## Mg2Pb2SnS5 (R3m, no. 160), +2.4% strain applied along the [0001] axis
r²SCAN results
computed direct gap E_g,dir: 1.276 eV

## ordered SnSi0.5Ge0.5Se3 (R3, no. 146)
GGA-PBEsol results
crystal density: 5.596 g/cc
avg. NN distance r_NN: 2.555 Å
lattice parameter a: 6.603 Å
cell length c: 19.14 Å
average nearest-neighbor distance around Ge (CN = 6): 2.634 Å
average nearest-neighbor distance around Si (CN = 6): 2.486 Å

## brownmillerite Ca2Co2O5 (Ima2, no. 46)
r²SCAN results
remark: not the ground state
crystal density: 4.352 g/cc
avg. NN distance r_NN: 1.954 Å
lattice parameter a: 14.84 Å
b-axis length: 5.462 Å
cell length c: 5.236 Å
average nearest-neighbor distance around Co (CN = 4): 1.884 Å
observed: Ca2Co2O5 (Ima2): a = 14.88 Å (film, 130 nm, X-ray diffraction, on the paper's own axes)

## Sc2ZrZnCu2Al3 (Amm2, no. 38)
PET-OMat-S (machine-learned potential) results
G_H: 48.62 GPa
Young's modulus (Voigt–Reuss–Hill average): 124.6 GPa
isotropic Poisson ratio (VRH): 0.281
polycrystalline longitudinal sound velocity: 5.716 km s⁻¹
v_t (polycrystal): 3.152 km s⁻¹
Θ_D (elastic): 405.6 K

## LiAgGa2S4 (I-42m)
GGA-PBEsol results
remark: doubtful
hole conductivity effective mass (directional harmonic mean): 0.861 mₑ

## CaSb2SnO6 (R3, no. 146)
HSE06+BSE results
binding energy of the first direct exciton: 0.557 eV
energy of the first bright exciton: 3.799 eV
refractive index at 589 nm including excitonic effects: 2.285

## LiBaGaSb2 (I-4m2, no. 119)
MACE-MPA-0 (machine-learned potential) results
G_H: 12.95 GPa
Young's modulus (Voigt–Reuss–Hill average): 33.96 GPa
C11: 53.00 GPa
C12: 15.30 GPa
C13: 22.68 GPa
C33: 42.93 GPa

## TaRu2 (Cmmm, no. 65)
HSE12 results
remark: without LO-TO splitting
highest phonon wavenumber at q = 0 (without LO–TO splitting): 244 1/cm

## Mg2GeSe4 (Fd-3m, no. 227), pressure: 1.5 GPa
GGA-PBEsol results
remark: without LO-TO splitting
highest phonon wavenumber at q = 0 (without LO–TO splitting): 318 1/cm

## CdCu (P4/mmm, no. 123)
TPSS results
N(E) within ~0.2 eV of E_F: 0.254 states/eV per atom
avg. Fermi velocity v_F: 13.85 10⁵ m/s

## ZrSn3S3Se5 (P3m1, no. 156), same cell size and shape as TiSn3S3Se5
HSE results
computed direct gap E_g,dir: 1.531 eV

## YSc2S3 (P-3m1, no. 164)
HSE results
N(E) within ~0.2 eV of E_F: 0.429 states/eV per atom
G_H: 54.02 GPa
Young's modulus (Voigt–Reuss–Hill average): 138.5 GPa
C11: 173.7 GPa
C12: 57.70 GPa
C13: 86.44 GPa